Simulation summary

| formula | space group | system | functional | remark | mean atomic volume [Å³ per atom] | measured |
|---|---|---|---|---|---|---|
| VTiHf2O8 | Imm2 | - | SevenNet-l3i5 (machine-learned potential) | - | 11.6 | - |
| Pb3SnS4 | C2/c | - | PET-OMat-S (machine-learned potential) | - | 26.5 | - |
| Ni3SnS4 | P-43m | - | DFT (LDA) | - | 15.7 | - |
| Al2La6NO | Fm-3m | under biaxial strain of -1% in the (110) plane | DFT-r2SCAN | - | 25.6 | - |
| delafossite CuLaO2 | R-3m | - | vdW-DF | - | 19.3 | volume 18.10 Å³/atom (diffraction) |
| NbSe2 | P63/mmc | +3% uniaxial deformation along [1-100] | rev-vdW-DF2 | - | 21.7 | unstrained NbSe2 (P-6m2): volume 21.56 Å³/atom (diffraction) |
| In2Al6N4Sb3As | Cm | - | DFT-PBEsol | - | 19.9 | - |
| In2CuAg2 | I4mm | - | DFT-PBEsol | - | 18.3 | - |
| Cs2Cu2HfSe4 | P2 | C222 order with 50% unlike pairs | DFT-HSE06 | - | 28.9 | - |
| NiLuSi | I41md | - | DFT-HSE06 | - | 17.2 | - |
| Mn2S3 | R-3c | -1.5% biaxial strain in the (0001) plane | DFT-PBEsol | - | 14.3 | - |
| Y4Co2InGa3 | Cm | +3% uniaxial strain along [010] | PET-OMat-S (machine-learned potential) | - | 21.3 | - |
| SbAl7As8 | Pmm2 | - | DFT-r2SCAN | - | 24.1 | - |
| Pd2EuSi2 | P4/nmm | - | DFT-r2SCAN | - | 17.9 | - |
| CdFe2Ti | P4/mmm | - | DFT-r2SCAN | doubtful: it relaxed to a cell whose proportions differ from the given one's by over 8% | 15.1 | - |
| AlAu6La2 | P-3m1 | +1.6% uniaxial deformation along [0001] | DFT-PBEsol | - | 21.0 | - |